When FeOCl (Pmmn) is measured, a = 3.302, b = 3.78, c = 7.917 Å (diffraction, on the paper's own axes). We ran DFT-r2SCAN on iron(III) oxychloride (Pmmn, #59) and found that its lattice constant a is 3.322 Å, its lattice constant b is 3.739 Å and its lattice constant c is 8.131 Å.
In experiments on MnIrSn (F-43m), the volume is 19.69 Å³/atom (diffraction). We ran DFT-r2SCAN on MnIrSn (F-43m) and found that its volume is 19.3 Å³ per atom.
When Nb3Se5Cl7 (P21/m) is calculated with DFT-PBEsol, the formation energy is -1.06 eV per atom.
In the lab, Cr2SiO4 (Fddd) shows a = 5.7, b = 9.585, c = 11.165 Å (diffraction, on the paper's own axes). We ran B3LYP on chromous orthosilicate (Fddd, #70) and found that its lattice constant a is 5.703 Å, its lattice constant b is 10.274 Å and its lattice constant c is 11.166 Å.
When K2Mn(SO4)2·2H2O (P-1, #2) is calculated with DFT (LDA), the spin moment of Mn is 4.04 μB.
As measured, ZnS (F-43m) has a formation enthalpy of -203 kJ/mol (zinc blende, 298 K). When zinc-blende ZnS is calculated with PBE+D3, the formation energy is -0.82 eV per atom.
In the lab, TbScO3 (Pnma) shows a band gap of 5.61 eV (film, ellipsometry). We ran r²SCAN0 on terbium scandate (Pnma, #62) (single point on the r2SCAN geometry) (remark: 4f levels left out) and found that its calculated least direct gap is 7.50 eV.
We ran HSE06+D3 on ytterbium dititanate (Fd-3m, #227) and found that its calculated band gap is 4.29 eV.